NaSi (C2/c), biaxially strained by +2.4% in the (001) plane by PBE → m_e* 0.29 m_e
InAgO (F4̄3m), in the unit cell of NaAgO by PBE → lowest Γ-point phonon frequency excluding acoustic modes (imaginary reported as negative) 145.5 cm^-1
KAuO₂ (P3̄m1) by PBEsol → mean atomic volume 15.3 Å³/atom [observed: KAuO2 (Pmmm): volume 15.75 Å³/atom (diffraction)]
B31 NiSi, biaxially strained by +2% in the (001) plane by PET-MAD-S 1.6 (machine-learned potential) → elastic strain energy 6.764 meV atom⁻¹, mean biaxial stress (tension positive) 4.434 GPa
MgSnO3 (Pm-3m) by HSE06@PBE → calculated bandgap 2.55 eV [observed: MgSnO3 (phase not stated): optical gap 3.38 eV (film, direct allowed, spray-deposited from 1:1 Mg:Sn solution, annealed at 500 C, Tauc plot)]
Sr₂HfNbO₆ (P4/mmm) by WC (remark: doubtful: it includes the strain energy of another functional's geometry) → enthalpy of formation -3.14 eV atom⁻¹
tetragonal Tl₂Ba₂CuO₆, biaxially strained by +2.25% in the (100) plane by MACE-MPA-0 (machine-learned potential) → elastic strain energy 6.625 meV atom⁻¹, mean biaxial stress (tension positive) 2.777 GPa
In₂Ga₂PSb₃ (Amm2), biaxially strained by +2.4% in the (001) plane by PBEsol → longest In–X distance (X = first-shell neighbor) 2.841 angstrom, lattice strain Δd/d_0 of the (001) planes -2.575 %
rutile NiF₂ by HSE06 → calculated bandgap 5.97 eV [observed: band gap 9.0 eV]
ordered InP₀.₅As₀.₅ (R3m) by PBEsol → lowest Γ-point phonon frequency excluding acoustic modes (imaginary reported as negative) 46.27 cm^-1
ordered Ge₀.₀₆₂₅Si₀.₉₃₇₅ (Amm2) by PBEsol → mean atomic volume 20.3 Å³/atom
CoNiGeSi (P2₁), biaxially strained by +0.8% in the (001) plane by PBE → N(E) within ~0.2 eV of E_F 0.488 states/eV per atom, elastic strain energy 1.099 meV atom⁻¹, mean biaxial stress (tension positive) 1.747 GPa
HfTiC (R3m) by PBE → N(E) within ~0.2 eV of E_F 0.617 states/eV per atom, Fermi velocity averaged over the Fermi surface 3.122 10⁵ m/s, isotropically averaged Drude plasma energy 3.675 eV, ab-plane unscreened plasma frequency 3.969 eV, ħω_p,c 3.003 eV, orientation-averaged ρλ product 13.15 10⁻¹⁶ Ω m²
FeIr₆Au (P4/mmm) by PBE → N(E) within ~0.2 eV of E_F 1.297 states/eV per atom, electron spin polarization in an energy window around E_F 29.16 %, maximum atom-resolved spin moment 2.618 μ_B
BeZnS₂ (R3̄m) by SevenNet-0 (machine-learned potential) → G_H 36.76 GPa, aggregate Young's modulus Y (VRH) 95.93 GPa, elastic tensor component C11 170.3 GPa, elastic tensor component C12 38.38 GPa, elastic tensor component C13 34.13 GPa, elastic tensor component C33 183.8 GPa
rock-salt RbBr (Fm-3m), +2% biaxial strain in the (001) plane by PBE → m_e* 0.39 m_e
Mg3PAs (Pmm2), +3% biaxial strain in the (010) plane by PBEsol → mean atomic volume 23.8 Å³/atom
Li₂BiNbO₆ (R3̄) by MACE-MPA-0+D3(BJ) (machine-learned potential) → lowest Γ-point phonon frequency excluding acoustic modes (imaginary reported as negative) 119.2 cm^-1
ordered In₀.₈Al₀.₂As (R3m) by PBEsol → unit-cell edge length a 4.248 angstrom, lattice constant c 52.04 angstrom, ρ 5.272 g/cm³, average nearest-neighbor distance ⟨d_NN⟩ 2.578 angstrom
Hf₂S₃O (P2₁), biaxially strained by -1.6% in the (100) plane by PBE → longest O–X distance (X = first-shell neighbor) 2.110 angstrom, lattice strain Δd/d_0 of the (100) planes 1.782 %
Mn₃Pd₂BiSb (Fd3̄m) by PBE → unit-cell edge length a 12.76 angstrom
AuCu3Sn4 (P2/m), +3% uniaxial strain along [100] by LDA (remark: doubtful: the k-mesh, or the interpolation on it, may be too coarse) → N(E) within ~0.2 eV of E_F 0.334 states/eV per atom
CaHfLi2Sn4 (P4/mmm), on the lattice of CaHfAg2Sn4 by PBEsol (remark: doubtful) → N(E) within ~0.2 eV of E_F 0.391 states/eV per atom
Mg₂HgSn₂S₅ (I4/mmm) by PET-OMat-S (machine-learned potential) → enthalpy of formation -0.70 eV atom⁻¹
Pt₃Se₄Te₂ (C2/m) by PBE → shortest bond length from Pt to its first coordination sphere 2.554 angstrom, longest Pt–X distance (X = first-shell neighbor) 2.686 angstrom
ScCo₃B₂ (P6/mmm), in the unit cell of ErCo₃B₂ by PBEsol → N(E) within ~0.2 eV of E_F 0.548 states/eV per atom, maximum atom-resolved spin moment 0.000 μ_B
murashkoite (FeP), biaxially strained by +1% in the (010) plane by PBEsol → unit-cell edge length a 5.154 angstrom, b-axis lattice constant 2.979 angstrom, lattice constant c 5.773 angstrom, ρ 6.506 g/cm³, average nearest-neighbor distance ⟨d_NN⟩ 2.219 angstrom, shortest bond length from P to its first coordination sphere 2.219 angstrom [observed: FeP (orthorhombic MnP-type, Pnma): a = 5.197, b = 3.099, c = 5.794 Å (300 K, Pnma setting, diffraction, on the paper's own axes); unstrained FeP (MnP type, Pnma): density 6.07 g/cm³ (298 K)]
SrNi2As2 (I4/mmm) by MACE-MPA-0 (machine-learned potential) → enthalpy of formation -0.66 eV atom⁻¹
TaNb3C2N2 (Pmm2), +1.5% biaxial strain in the (001) plane by r2SCAN → calculated bandgap 0.00 eV
WRu₃O₈ (P2/m), biaxially strained by +4.5% in the (001) plane by optB86b-vdW (remark: doubtful: the average over energy may be far from the value at the Fermi level itself, and can even change the other way) → N(E) within ~0.4 eV of E_F 0.680 states/eV per atom
NbWCN (Fdd2) by SevenNet-l3i5 (machine-learned potential) → enthalpy of formation -0.46 eV atom⁻¹
α-Sr₂VO₄ by r2SCAN → enthalpy of formation -3.08 eV atom⁻¹